DFT results

crystal	symmetry	system	expt.	theory	calculated band gap [eV]
magnesium copper phosphide MgCuP	#62	(100)-plane biaxial strain: +1%	-	HSE06	0.66
sodium tantalum oxide NaTaO₃	#38	-	NaTaO3 (perovskite, Pnma): band gap 4.0 eV (powder, diffuse reflectance)	r2SCAN	2.90
In₂GeSiO₇	#8	(001)-plane biaxial strain: +1.5%	-	GW (G0W0 from PBE)	4.18
Sn₂GeSiO₈	#47	uniaxially strained by +1.6% along [100]	-	HSE06@PBE	2.58
TiTaRu2	P4/mmm	+0.5% biaxial strain in the (001) plane	-	PBEsol	0.00
gallium aluminum nitride Ga₂AlN₃	#156	ordered P3m1 structure with 17% unlike-atom pairs	Ga2AlN3 (alloy, P63mc): band gap 4.09 eV (film, photoluminescence peak)	PBE0@PBE	4.34
ordered W₀.₇₅Mo₀.₂₅O₃	#25	+1.5% (100) biaxial strain, out-of-plane dimension fixed	-	HSE06@PBE	1.97
Ru3NiCuAl3	Amm2	-	-	PBEsol	0.00
ordered Ta₀.₅Nb₀.₅P	#25	-3% (001) biaxial strain, out-of-plane dimension fixed	-	PBE	0.00
ordered PdIn₀.₅Al₁.₅	#42	(100)-plane biaxial strain: +1%	-	PBE	0.00
CdMgSiGeO₆	#146	-	-	mBJ	4.33
GeS	#62	in the unit cell of GeSe	unstrained GeS (phase not stated): band gap 1.65 eV (indirect, bulk)	r2SCAN	1.66
hexagonal GeSb₄Te₇	-	(0001)-plane biaxial strain: -0.8%	GeSb4Te7 (amorphous): optical gap 0.5 eV (film, optical transmission)	PBE	0.18
Sn₂Rb₂H₅Br	#123	-	-	revPBE	0.00
TaMnPSb	#156	P = 2 GPa	-	PBEsol	0.00
BaAl2ZrO6	R32	at 4 GPa	-	PBE	3.07
BiSbSe₃	#9	(100)-plane biaxial strain: -1%	-	HSE06@PBE	1.16
Ga₃P₂Sb	#119	(110)-plane biaxial strain: -3%	Ga3P2Sb (alloy, F-43m): band gap 1.65 eV (film)	HSE06@PBE	1.05
SnTiSi₂O₈	#47	-	-	PBE+U	1.87
CdLu₂S₄ thiospinel	-	-	band gap 2.5 eV (powder, 300 K, optical)	HSE06@PBE	2.09
intermetallic RuCuAl₄	#65	(100)-plane biaxial strain: -1.5%	-	LAK	0.00
zirconium titanium nickel silicide Zr₂TiNiSi₄	#6	(010)-plane biaxial strain: -3%	-	PBE	0.00
ZnCo2Te4	Fd-3m	-	-	PBE	0.00
MoZrCN	#156	applied [11-20]–[1-100] shear of +1.12%	-	PBE	0.00